{"formula": "NaBiHf2O6", "sg": "R3", "xc": "LDA", "remark": "doubtful: it includes the strain energy of another functional's geometry", "formation enthalpy [eV atom⁻¹]": -3.05}
{"formula": "AuCsKP", "sg": "P2₁/m, monoclinic", "case": "under an applied pressure of 2 GPa", "xc": "HSE06", "computed band gap [eV]": 1.38}
{"formula": "Cd₄MnSeTe₄", "sg": "R3m, rhombohedral", "xc": "PET-OMat-S (machine-learned potential)", "remark": "not the ground state", "elastic constant C44 [GPa]": 11.66, "Hill-averaged Poisson ratio": 0.338, "longitudinal sound speed in the polycrystalline material [km/s]": 3.213, "transverse acoustic velocity v_T in polycrystalline form [km/s]": 1.588, "θ_D from elastic constants [K]": 163.6}
{"formula": "beta-Al₂O₅Ti", "sg": "Cmcm, orthorhombic", "case": "+1% axial strain in the [001] direction", "xc": "r2SCAN", "cell length a [Å]": 3.577, "cell length b [Å]": 9.340, "lattice parameter c [Å]": 9.767, "volumetric mass density [g/cm3]": 3.701, "avg. NN distance r_NN [Å]": 1.847, "shortest Ti nearest-neighbour distance [Å]": 1.834, "expt.": "Al2O5Ti (orthorhombic pseudobrookite type, Cmcm): a = 3.593, b = 9.431, c = 9.637 Å (powder, 300 K, Cmcm setting, time-of-flight neutron diffraction, on the paper's own axes); unstrained Al2O5Ti (Cmcm): density 3.77 g/cm³ (theoretical density)"}
{"formula": "Cu₂MgSe₂", "sg": "P3̄m1, trigonal", "xc": "SevenNet-0 (machine-learned potential)", "compression modulus [GPa]": 66}
{"formula": "AlGe₂Sb", "sg": "I4̄2d, tetragonal", "case": "-0.8% (001) biaxial strain", "xc": "HSE06", "volume per atom [Å³/atom]": 26.2}
{"formula": "Ga₆InP₇", "sg": "R3m, rhombohedral", "case": "-2% (0001) biaxial strain", "xc": "PBEsol", "volume per atom [Å³/atom]": 20.2}
{"formula": "CuAl7", "sg": "Cmmm", "xc": "LDA", "volume per atom [Å³/atom]": 15.1}
{"formula": "CN₃Nb₃Ta", "sg": "P3m1, trigonal", "xc": "SevenNet-0 (machine-learned potential)", "lowest optical phonon frequency at Γ (imaginary shown as negative) [cm-1]": 29.92}
{"formula": "Ag₂AlSn", "sg": "P4/mmm, tetragonal", "xc": "HSE06", "remark": "doubtful", "average electron speed at the Fermi level [10⁵ m/s]": 12.17}
{"formula": "La₂NiO₂", "sg": "I4/mmm, tetragonal", "case": "constrained to the La₂NiN₂ lattice", "xc": "PBEsol", "N(E) within ~0.2 eV of E_F [states/eV per atom]": 0.501}
{"formula": "BaBr₆Cs₂Mn", "sg": "P3̄m1, trigonal", "xc": "PBEsol+DMFT", "largest paramagnetic-state d-shell local moment at long times [Bohr magnetons]": 4.878, "maximum instantaneous local moment of a d shell [Bohr magnetons]": 4.891}
{"formula": "Au₂Y₂Zn", "sg": "Cmmm, orthorhombic", "xc": "HSE06", "formation enthalpy [eV atom⁻¹]": -0.71}
{"formula": "BaCuSe₃Y", "sg": "P2₁/m, monoclinic", "xc": "r2SCAN", "computed direct band gap [eV]": 0.874}
{"formula": "AsLi₂Rb", "sg": "R3̄m, rhombohedral", "xc": "vdW-DF2", "modulus of rigidity (Hill average) [GPa]": 12.96, "VRH-averaged elastic modulus E [GPa]": 31.81, "elastic constant C11 [GPa]": 64.18, "elastic constant C12 [GPa]": 10.76, "elastic constant C13 [GPa]": 0.52}
{"formula": "Ag₃Au", "sg": "P6₃/mmc, hexagonal", "xc": "PBEsol", "basal-plane resistivity due to electron-phonon scattering at 300 K [μΩ cm]": 3.018, "phonon resistivity ρ_ph parallel to c at T = 300 K [μΩ cm]": 2.547, "λ_ep": 0.167, "300 K electron mean free path [nm]": 35.44}
{"formula": "AlGa₂N₄Sc", "sg": "Cmmm, orthorhombic", "case": "+1% (010) biaxial strain", "xc": "r2SCAN", "strain energy [meV atom⁻¹]": 2.100, "mean in-plane stress σ_∥ (positive = tensile) [GPa]": 3.557}
{"formula": "L10 IrV", "case": "+1% (100) biaxial strain", "xc": "r2SCAN", "N(E) within ~0.2 eV of E_F [states/eV per atom]": 1.054, "average electron speed at the Fermi level [10⁵ m/s]": 4.548, "strain energy [meV atom⁻¹]": 5.087, "mean in-plane stress σ_∥ (positive = tensile) [GPa]": 5.713}
{"formula": "Al₂In₄NP₅", "sg": "Pm, monoclinic", "xc": "r²SCAN+SOC", "remark": "doubtful: it includes the strain energy of another functional's geometry", "formation enthalpy [eV atom⁻¹]": -0.38}
{"formula": "O₂Pb", "sg": "I4₁/amd, tetragonal", "xc": "PET-MAD-S 1.6 (machine-learned potential)", "lowest optical phonon frequency at Γ (imaginary shown as negative) [cm-1]": 64.55}
{"formula": "NbPt₈Ta", "sg": "P4/m, tetragonal", "xc": "HSE06", "computed band gap [eV]": 0.00}
{"formula": "ClFO₆Sc₂Se₂", "sg": "Pm, monoclinic", "xc": "r2SCAN", "average electronic part of the relative permittivity": 3.201, "orientationally averaged refractive index in the long-wavelength limit": 1.789}
{"formula": "Br₂ITl", "sg": "C2/m, monoclinic", "xc": "TASK", "computed direct band gap [eV]": 2.624}
{"formula": "Ca₂NaOSb", "sg": "P4/mmm, tetragonal", "xc": "SOGGA", "compression modulus [GPa]": 57}